First-principles data

## lithium iron arsenide (No. 129)
PBE results
cell parameter a: 3.780 angstrom
lattice constant c: 6.121 angstrom
experiment: a = 3.777, c = 6.355 Å (tetragonal 111-type, synchrotron x-ray powder diffraction)

## SnCoO2 (No. 166)
PBEsol results
cell parameter a: 2.969 angstrom
lattice constant c: 19.00 angstrom

## Cu2CdSnTe4 (No. 121)
PBEsol results
cell parameter a: 6.239 angstrom
lattice constant c: 12.18 angstrom
experiment: a = 6.2 Å

## elemental silicon, phosphorus on a lattice site (P_Si), 1 out of 32
PBEsol results
cell parameter a: 5.425 angstrom
average bond length at the dopant site (4 nearest neighbors): 2.334 angstrom
change in cell volume per atom: -0.862 %

## Mg3ZnO4 (Pmm2), F substituting for O (site 4 of 4), 1 in 16
PBEsol results
cell parameter a: 3.530 angstrom
length of lattice vector b: 4.231 angstrom
lattice constant c: 6.089 angstrom
average bond length at the dopant site (5 nearest neighbors): 2.206 angstrom
change in cell volume per atom: 2.187 %

## VNbSe4 (P-6m2), Ge substituting for Nb, 1 in 4
PBE+D3(BJ) results
cell parameter a: 3.413 angstrom
lattice constant c: 11.95 angstrom
average bond length at the dopant site (6 nearest neighbors): 2.654 angstrom
change in cell volume per atom: 2.253 %

## Mg4AsBr3Cl2 (No. 189)
r2SCAN results
cell parameter a: 7.495 angstrom
lattice constant c: 5.431 angstrom

## Sr2HfTiO6 (No. 87)
PBEsol results
cell parameter a: 5.599 angstrom
lattice constant c: 8.050 angstrom

## Mg2PdAg (No. 123), lithium-on-silver substitution (Li_Ag), 1 out of 8
PBE results
cell parameter a: 3.237 angstrom
lattice constant c: 6.652 angstrom
average bond length at the dopant site (14 nearest neighbors): 3.056 angstrom
change in cell volume per atom: 0.146 %

## Se5S (No. 5), antimony-on-selenium substitution (Sb_Se) (site 1 of 3), 1 out of 30
PBE+D3(BJ) results
cell parameter a: 12.17 angstrom
length of lattice vector b: 4.113 angstrom
lattice constant c: 6.955 angstrom
average bond length at the dopant site (2 nearest neighbors): 2.608 angstrom
change in cell volume per atom: -0.744 %

## In2SeS (No. 12)
PBE+D3(BJ) results
cell parameter a: 11.88 angstrom
length of lattice vector b: 4.056 angstrom
lattice constant c: 8.712 angstrom
crystal density: 5.818 g cm⁻³
nearest-neighbor distance averaged over all atoms: 2.612 angstrom
conventional unit cell angle β: 112.1 deg

## NaAlTe2 (No. 38), arsenic-on-tellurium substitution (As_Te) (4-fold site), 1 out of 18
PBE+D3(BJ) results
cell parameter a: 3.851 angstrom
length of lattice vector b: 3.781 angstrom
lattice constant c: 14.92 angstrom
average bond length at the dopant site (4 nearest neighbors): 2.592 angstrom
change in cell volume per atom: -1.587 %

## manganite (HMnO2)
r2SCAN results
cell parameter a: 5.286 angstrom
length of lattice vector b: 5.272 angstrom
lattice constant c: 5.328 angstrom
experiment: a = 5.3, b = 5.278, c = 5.307 Å (on the paper's own axes)

## ReFe3 (No. 194)
PBE results
cell parameter a: 5.082 angstrom
lattice constant c: 4.051 angstrom

## Ga4Al2P5As (Pmm2)
PBEsol results
cell parameter a: 3.879 angstrom
length of lattice vector b: 3.880 angstrom
lattice constant c: 16.44 angstrom

## In2AlN3 (No. 156), oxygen-on-nitrogen substitution (O_N) (site 1 of 6), 1 out of 18
PBE results
cell parameter a: 3.428 angstrom
lattice constant c: 16.89 angstrom
average bond length at the dopant site (4 nearest neighbors): 2.187 angstrom
change in cell volume per atom: 0.900 %

## InGaSb2 (No. 156)
PBE results
cell parameter a: 4.531 angstrom
lattice constant c: 7.479 angstrom
crystal density: 5.345 g cm⁻³
nearest-neighbor distance averaged over all atoms: 2.745 angstrom
separation of the closest pair of atoms: 2.704 angstrom

## TaNbMo3 (R3m)
PBE results
cell parameter a: 4.538 angstrom
lattice constant c: 14.02 angstrom
crystal density: 11.20 g cm⁻³
nearest-neighbor distance averaged over all atoms: 2.754 angstrom
separation of the closest pair of atoms: 2.745 angstrom

## Co2PtNi9 (No. 123), copper-on-nickel substitution (Cu_Ni) (site 4 of 4), doped with 5.56% copper
PBE results
cell parameter a: 3.580 angstrom
lattice constant c: 10.66 angstrom
average bond length at the dopant site (12 nearest neighbors): 2.510 angstrom
change in cell volume per atom: 0.405 %

## Al2CTe (No. 160), cadmium-on-aluminum substitution (Cd_Al) (4-fold site), 1 out of 32
PBEsol results
cell parameter a: 3.597 angstrom
lattice constant c: 20.26 angstrom
average distance from the dopant atom to the nearest neighboring atom: 2.155 angstrom
change in cell volume per atom: 0.229 %

## Sn3Ge3Si4 (No. 8)
PBEsol results
cell parameter a: 7.149 angstrom
length of lattice vector b: 4.128 angstrom
lattice constant c: 17.07 angstrom

## Cu3AgI4 (No. 215), tellurium-on-iodine substitution (Te_I), doped with 6.25% tellurium
PBEsol results
cell parameter a: 6.048 angstrom
change in cell volume per atom: -0.464 %

## C15 HfZn2 (No. 227), vanadium-on-hafnium substitution, 1 out of 8
PBEsol results
cell parameter a: 7.194 angstrom
average bond length at the dopant site (16 nearest neighbors): 2.990 angstrom
change in cell volume per atom: -1.612 %

## pyrite-type zinc diselenide (No. 205), iodine-on-selenium substitution (I_Se), 1 out of 16
PBEsol results
cell parameter a: 6.286 angstrom
average bond length at the dopant site (4 nearest neighbors): 2.792 angstrom
change in cell volume per atom: 2.568 %